DFT results

TlCaCl$_{3}$ (thallium calcium chloride) [Cmcm, No. 63]
functional: r2SCAN+rVV10
theoretical bandgap: 4.45 eV

K2NaSbF6 [Fm-3m]
functional: HSE06
theoretical bandgap: 5.25 eV

Mn$_{2}$NiP$_{6}$ [Pnnm, No. 58]
functional: PBE
theoretical bandgap: 0.00 eV

cubic zirconium(IV) carbide
functional: r2SCAN
theoretical bandgap: 0.00 eV

Co$_{4}$Ni$_{5}$H [I4/mmm, No. 139]
functional: r2SCAN
theoretical bandgap: 0.00 eV

K$_{4}$CrS$_{4}$ [P$\bar{4}$2$_{1}$c, No. 114]
functional: PBE
theoretical bandgap: 0.88 eV

MgB2O4 [C2]
functional: PBE0
theoretical bandgap: 7.67 eV

MgSnO$_{2}$(OH)$_{2}$ [P1, No. 1]
functional: HSE06
theoretical bandgap: 4.91 eV

Ra$_{4}$Cu$_{3}$TeO$_{12}$ [R$\bar{3}$m, No. 166]
functional: r2SCAN
theoretical bandgap: 0.00 eV

ZrTiSi [P-62m]
functional: r2SCAN
theoretical bandgap: 0.00 eV

Li$_{3}$AsSe$_{4}$ [Pmn2$_{1}$, No. 31]
functional: HSE06
theoretical bandgap: 2.36 eV

Na$_{2}$CrS$_{2}$ [Cmc2$_{1}$, No. 36]
functional: r2SCAN
theoretical bandgap: 1.74 eV

Ag$_{2}$PdBr$_{4}$ [C2/m, No. 12]
functional: HSE06
theoretical bandgap: 1.33 eV

Mg$_{2}$CdSb$_{2}$ [P$\bar{4}$m2, No. 115]
functional: r2SCAN
theoretical bandgap: 0.00 eV

Li$_{11}$Bi$_{2}$I$_{5}$ [R3m, No. 160]
functional: HSE06
theoretical bandgap: 1.48 eV

Al$_{3}$PSe$_{3}$ [Pc, No. 7], start: r²SCAN
functional: GW (G₀W₀@r2SCAN)
theoretical bandgap: 2.89 eV

FeZn [P4/mmm, No. 123]
functional: PBE
theoretical bandgap: 0.00 eV

NaCdPb$_{2}$ [P4/mmm, No. 123]
functional: r2SCAN
theoretical bandgap: 0.00 eV

LaMnO$_{3}$ (lanthanum manganese oxide) [R$\bar{3}$c, No. 167]
functional: r2SCAN
theoretical bandgap: 0.00 eV
measured: LaMnO3 (Jahn-Teller distorted perovskite, Pnma): band gap = 1.5 eV (single crystal, reflectance with Kramers-Kronig analysis)

NaMgNbO$_{4}$ [Imma, No. 74]
functional: HSE06
theoretical bandgap: 4.27 eV

FeF$_{3}$ (ferric fluoride) [Cmmm, No. 65]
functional: r2SCAN
theoretical bandgap: 3.05 eV

Cs2NaCrBr6 [P-3m1]
functional: r2SCAN+rVV10
theoretical bandgap: 2.28 eV

CdP$_{4}$ (cadmium tetraphosphide) [P2$_{1}$/c, No. 14]
functional: HSE06
theoretical bandgap: 1.03 eV
measured: band gap = 0.91 eV

Cs2CaTiF6 [Fm-3m]
functional: HSE06
theoretical bandgap: 2.80 eV

Fe$_{2}$TiO$_{5}$ (iron(III) titanate) [Cc, No. 9]
functional: r2SCAN+U
theoretical bandgap: 2.41 eV
measured: Fe2TiO5 (Cmcm): band gap = 2.18 eV

ellisite (Tl$_{3}$AsS$_{3}$)
functional: rev-vdW-DF2
theoretical bandgap: 0.94 eV

LiAlS$_{2}$ (lithium aluminum disulfide) [P4$_{1}$2$_{1}$2, No. 92]
functional: r2SCAN
theoretical bandgap: 4.26 eV

double perovskite Ba$_{2}$YSbO$_{6}$
functional: r2SCAN
theoretical bandgap: 4.76 eV

Cs3Lu2Cl9 [R3m]
functional: HSE06
theoretical bandgap: 6.28 eV

SrMg$_{2}$Bi$_{2}$ [P$\bar{3}$m1, No. 164]
functional: HSE06
theoretical bandgap: 1.07 eV

PoO$_{2}$ (polonium(IV) oxide) [P$\bar{3}$m1, No. 164]
functional: HSE06
theoretical bandgap: 1.25 eV

SrHgCdF$_{6}$ [P$\bar{6}$, No. 174]
functional: r2SCAN+rVV10
theoretical bandgap: 3.28 eV